Computed values

formula	space group	method	volume [Å³ per atom]	experiment
ordered Sn0.5Ge0.5Te	R3m	r2SCAN+rVV10	29.5	-
GeSiP2	R3m	DFT (r2SCAN)	22.3	-
Sc2ZnB6	Pmma	DFT (r2SCAN)	9.6	-
wurtzite manganese(II) oxide	-	DFT (r2SCAN)	12.8	volume = 13.26 Å³/atom (diffraction)
Cr2 O10 Ti1 V2	P21/m	r2SCAN+U	11.2	-
Ta1 W1	Fd-3m	DFT (r2SCAN)	16.8	-
HfO2	Pmn21	hybrid DFT (HSE06)	11.1	HfO2 (P21/c): volume = 11.53 Å³/atom (diffraction)
AlBO3 (aluminum orthoborate)	C2/c	DFT (r2SCAN)	7.5	AlBO3 (R-3c): volume = 7.91 Å³/atom (diffraction)
Al2 La1 Nb1 O9 Sr2	P-3m1	hybrid DFT (HSE06)	11.4	-
K1 Sc1 Si1	P4/nmm	DFT (r2SCAN)	29.9	-
S4 Tm3	I4/mmm	r2SCAN+rVV10	22.0	-
Ca1 La1 N4 Nb1 Zn1	I-4	DFT (r2SCAN)	14.8	-